C12H10Cl2N2 (P21/c) | r²SCAN+SOC | r2SCAN gap with the coupling 3.31 eV
Ag3CuS2 (R-3m) | r²SCAN+SOC | r2SCAN gap with the coupling 1.66 eV [experiment: Ag3CuS2 (I41/amd): optical gap = 1.05 eV (at room temperature, by diffuse reflectance, on a powder)]
C12H11ClO4S (P-1) | r²SCAN+SOC | r2SCAN gap with the coupling 3.42 eV
NaAg(BF4)2 (R-3) | r²SCAN+SOC | r2SCAN gap with the coupling 4.33 eV
zinc gallium telluride (P-42m) | r²SCAN+SOC | r2SCAN gap with the coupling 0.76 eV [experiment: ZnGa2Te4 (phase not stated): band gap = 1.35 eV (298 K, defect chalcopyrite structure uncertain)]
C8H20S2Si2 (P-1) | r²SCAN+SOC | r2SCAN gap with the coupling 4.48 eV
KMgZnCl5 (C2/c) | r²SCAN+SOC | r2SCAN gap with the coupling 5.27 eV
cadmium sulphite (R-3) | r²SCAN+SOC | r2SCAN gap with the coupling 3.68 eV